SrCaGe₄O₁₀ (P1)
functional: HSE06
volume: 12 Å³ per atom

Nb3VC3 (R3m)
functional: MACE-MPA-0 (machine-learned potential)
volume: 12 Å³ per atom

Sc₂FeAlC (P4/mmm), at 3 GPa
functional: MACE-MPA-0 (machine-learned potential)
volume: 15 Å³ per atom

Pb₄SnSe₃Te₂ (I4mm), ε_biax = +1% in the (001) plane
functional: r²SCAN
volume: 32 Å³ per atom

CdFe2O4 (Imma)
functional: r2SCAN+rVV10
volume: 11 Å³ per atom

TiMoAlC (P-3m1)
functional: PBEsol
volume: 13 Å³ per atom

C₆H₆S₆ (P2₁/c), at 1.5 GPa
functional: HSE06+D3
volume: 13 Å³ per atom
observed: C6H6S6 (P21/c) at ambient pressure: volume 14.51 Å³/atom (293 K, diffraction)

Mn3Pt (P-4m2), -1.6% uniaxial strain along [100]
functional: SevenNet-0 (machine-learned potential)
volume: 13 Å³ per atom
observed: unstrained Mn3Pt (Pm-3m): volume 14.08 Å³/atom (diffraction)

Na2InBiCl6 (R3)
functional: HSE06
volume: 30 Å³ per atom

InGaZnO₄ (R3m), ε_biax = +3% in the (11-20) plane
functional: PET-OMat-S (machine-learned potential)
volume: 13 Å³ per atom

Cu₇Si₂ (P-3m1), at 6 GPa
functional: PBEsol
volume: 11 Å³ per atom

C₁₆F₈I₂ (P2₁/c), at 6 GPa
functional: r2SCAN+D3(BJ)-ATM
volume: 12 Å³ per atom
observed: C16F8I2 (P21/c) at ambient pressure: volume 15.33 Å³/atom (123 K, diffraction)

Pb₃Te₄ (R-3m)
functional: r2SCAN+rVV10
volume: 34 Å³ per atom

UNi2In (Fm-3m), +2.4% biaxial strain in the (001) plane
functional: PBEsol
volume: 17 Å³ per atom

ordered SnS₁.₅Se₀.₅ (Pm)
functional: LDA
volume: 22 Å³ per atom

MgO (R3m)
functional: PBEsol
volume: 12 Å³ per atom
observed: MgO (Fm-3m): volume 9.34 Å³/atom (diffraction)

Fe₃CoPd₄ (P4/mmm)
functional: SevenNet-l3i5 (machine-learned potential)
volume: 14 Å³ per atom

Ca₄Sn₂S₃O₅ (Pm)
functional: PET-OMat-S+D3(BJ) (machine-learned potential)
volume: 17 Å³ per atom

SrPdSn₃ (I4mm)
functional: PBEsol
volume: 26 Å³ per atom
observed: volume 25.77 Å³/atom (diffraction)

B₄P₃Bi (Amm2)
functional: revTPSS
volume: 14 Å³ per atom

CrMn₂Co (Fm-3m)
functional: PBEsol
remark: doubtful
volume: 11 Å³ per atom

thortveitite-type Sc₂Ge₂O₇, at 12 GPa
functional: PBEsol
volume: 11 Å³ per atom

Mg₂CdHgSeTe₃ (Pm)
functional: MACE-MPA-0 (machine-learned potential)
volume: 34 Å³ per atom

ZnTe (I4/m)
functional: HSE06
volume: 35 Å³ per atom
observed: ZnTe (F-43m): volume 28.22 Å³/atom (diffraction)

Fe₄PdPtB₄ (P4/m), antiferromagnetic order between adjacent (001) planes
functional: r2SCAN-L
volume: 10 Å³ per atom

As3Se3O (P63/m)
functional: SevenNet-0 (machine-learned potential)
remark: doubtful: it relaxed to a cell whose proportions differ from the given one's by over 8%
volume: 25 Å³ per atom

FeNi6Cu (P4/mmm)
functional: r²SCAN
volume: 11 Å³ per atom

Sc₄TaNbCo₆ (I4/mmm)
functional: PBEsol
volume: 15 Å³ per atom

Rb2SnBr2I2 (I4/mmm)
functional: r²SCAN
volume: 44 Å³ per atom

ordered In₀.₅Sc₀.₅N (Pmc2₁)
functional: LDA
volume: 14 Å³ per atom

MoCrSb₄ (Cm), ε_biax = +2.4% in the (001) plane
functional: PET-OMat-S (machine-learned potential)
volume: 22 Å³ per atom

InB₃N₄ (Imm2)
functional: r2SCAN+D3(BJ)
volume: 11 Å³ per atom